Ba4Ge3S9Cl2 (P63) was studied in revPBE, where its volume equals 30.9 Å³ per atom. In the lab, Ba4Ge3S9Cl2 (P63) shows a volume of 27.96 Å³/atom (293 K, diffraction).